Q: What does DFT-PBEsol give for a neutral Rh vacancy (next to 2 As, 4 Ga and 8 Rh) in orthorhombic Rh₅Ga₂As (Pbam, orthorhombic) (32-atom cell)?
A: The N(E) within ~0.4 eV of EF is 0.532 states/eV per atom.

Task: estimate the DFT-PBEsol result for a (010)-oriented surface of sinoite (Si₂N₂O) (11.0 Å film).
Answer: surface energy per unit area 2.19 J m-2

Task: estimate the mBJ result for trigonal ScAlN₂ (P3m1, trigonal).
Answer: calculated widest gap in the density of states around EF 4.144 eV and calculated HOMO-LUMO energy gap ΔEHL 4.144 eV

Q: What does SevenNet-0+D3(BJ) (machine-learned potential) give for Zn incorporated on the Al sublattice in trigonal In₂GaAlP₄ (P3m1, trigonal) (1 in 4)?
A: The ΔE_sub is 0.84 eV.

Task: estimate the DFT-r2SCAN result for the (010) surface of HfWO4 (Cmmm) (13.9 Å film).
Answer: surface energy per unit area 0.97 J m-2

Task: estimate the DFT-r2SCAN result for orthorhombic Nb₂WTaMo (Amm2, orthorhombic).
Answer: ΔEf -0.09 eV atom⁻¹

Q: What does DFT-PBEsol give for monoclinic TiGeSi (C2/c, monoclinic)?
A: The ΔEf is -0.57 eV atom⁻¹.

Q: What does MACE-MPA-0 (machine-learned potential) give for a neutral Cu antisite on the Ga site (site 2 of 2) in tetragonal CuGa₅Se₈ (P-42m, tetragonal) (28-atom cell, from the pure elements)?
A: The ΔEf is 1.27 eV.

Q: What does DFT-PBEsol give for the (101) surface of CdIn2Se4 (I-42m) (5.2 Å film)?
A: The electron affinity χ is 4.87 eV.

Task: estimate the WC result for monoclinic Pb₆Te₂SSe₃ (Cm, monoclinic) (remark: doubtful: it includes the strain energy of another functional's geometry).
Answer: ΔEf -0.40 eV atom⁻¹

Q: What does DFT-HSE06 give for trigonal Ga₂NP (P3m1, trigonal) (remark: doubtful: the k-points may have missed a band edge, or a crossing of bands)?
A: The calculated HOMO-LUMO energy gap ΔEHL is 0.190 eV.

Q: What does rev-vdW-DF2 give for a nanosheet of monoclinic CdSnCl₄ (C2/m, monoclinic) (2 layers)?
A: The E_vac − E_VBM is 6.95 eV.

Task: estimate the DFT (LDA) result for tetragonal SrAg₂As₂ (P4/nmm, tetragonal).
Answer: calculated energy band gap 0.00 eV

Task: estimate the r2SCAN+D3(BJ)-ATM result for a (100)-oriented surface of orthorhombic Sc₃RuC₄ (Immm, orthorhombic) (6.6 Å film).
Answer: N(E) within ~0.2 eV of EF 0.630 states/eV per atom

In the lab, SiO2 (P42/mnm) shows an optical gap of 8.75 eV (single crystal, 290 K, optical absorption threshold).
Q: What does DFT-HSE06 give for low cristobalite (SiO₂)?
A: The calculated minimum direct energy gap is 7.398 eV.

Task: estimate the DFT-PBEsol result for the (111) surface of Li2O (Fm-3m) (8.0 Å film).
Answer: electron affinity χ 1.02 eV

Experimentally, CdTe (zinc blende, F-43m) has an electron affinity of 4.28 eV (300 K).
Task: estimate the PW91 result for a (110)-oriented surface of sphalerite-type CdTe (9.3 Å film).
Answer: electron affinity χ 3.85 eV

Task: estimate the DFT-r2SCAN result for orthorhombic VFeB₂ (Amm2, orthorhombic).
Answer: N(E) within ~0.2 eV of EF 0.452 states/eV per atom, Fermi-surface average of vF 3.111 10⁵ m/s, DOS spin polarization near EF -2.59 % and largest atomic spin magnetic moment 2.041 μB

As measured, Ta2O5 (phase not stated) has an electron affinity of 3.3 eV.
Q: What does HSE06@PBE give for a (010)-oriented surface of orthorhombic Ta₂O₅ (Cmmm, orthorhombic) (6.6 Å film)?
A: The electron affinity χ is 3.06 eV.

Q: What does optB88-vdW give for a (001)-oriented surface of NaCl-type TlBr (16.9 Å film)?
A: The E_vac − E_VBM is 5.53 eV.

Q: What does PET-OMat-S (machine-learned potential) give for the (11-20) surface of Hg2SeTe (P3m1) (9.1 Å film)?
A: The surface energy per unit area is 0.06 J m-2.

Q: What does DFT (LDA) give for a (101)-oriented surface of tetragonal BaCr₂As₂ (I4/mmm, tetragonal) (11.5 Å film) (remark: not the ground state; doubtful: it includes the strain energy of another functional's geometry)?
A: The surface energy per unit area is 1.27 J m-2.

Q: What does DFT-r2SCAN give for a neutral N vacancy (site 3 of 4) in Nb4WCN4 (P3m1) (40-atom cell)?
A: The N(E) within ~0.4 eV of EF is 0.306 states/eV per atom.

Task: estimate the DFT (LDA) result for a neutral Zr vacancy in tetragonal ZrO₂ (P4₂/nmc, tetragonal) (24-atom cell).
Answer: average outward breathing displacement of the defect's nearest neighbours 0.100 angstrom and maximum host-atom displacement Δr_max 0.224 angstrom